Formula; Space group; Case; Method; Remark; Calculated Eg^dir [eV]; measured
MgBi2TiO6; R-3; -; GW (G0W0@PBE); -; 3.742; -
BiSb3Se4Te2; Pm, #6; (001) plane strained biaxially by +2.4%, remaining dimensions unchanged; PBE+D3(BJ); -; 0.279; -
ScBi2AlO6; R-3, #148; -; GGA-PBE; -; 2.710; -
KNbO3; Amm2; -1% uniaxial strain along [100]; DFT-LDA; -; 3.132; -
rhombohedral AgBiSe2; R-3m; -; HSE06@PBE; -; 1.264; -
Ag2TaNbO6; R3; -; GGA-PBEsol; -; 1.708; -
ScGa3N4; P-6m2; -; LDA (VWN); -; 0.822; -
K3ScI6; Fm-3m, #225; -; GGA-PBE; -; 2.355; -
In4TeSe2S; P3m1; -; DFT-LDA; doubtful: the gap is so narrow that the bands may be crossed or inverted; 0.105; -
GaTe; -; two-dimensional structure, in-plane εxx = εyy = +1.5%; DFT-LDA; -; 1.701; -
Sr2GeTiO6; P-3m1, #164; using the Sr2GeMnO6 cell parameters; HSE03; -; 3.997; -
Sr3Ti2PbO9; P4/mmm, #123; -; GGA-PBE; -; 1.312; -
ScGe2SbTe5; P3m1, #156; -; optB88-vdW; -; 0.377; -
Al3P2As; P3m1, #156; -; r2SCAN meta-GGA; -; 2.926; -
CdHfCl6; R-3m, #166; -; rev-vdW-DF2; -; 3.709; -
BN; P-6m2, #187; -; GW (G0W0@PBE); -; 6.109; BN (hexagonal (h-BN), P63/mmc): smallest direct gap = 6.4 eV (film, 300 K, photocurrent spectroscopy)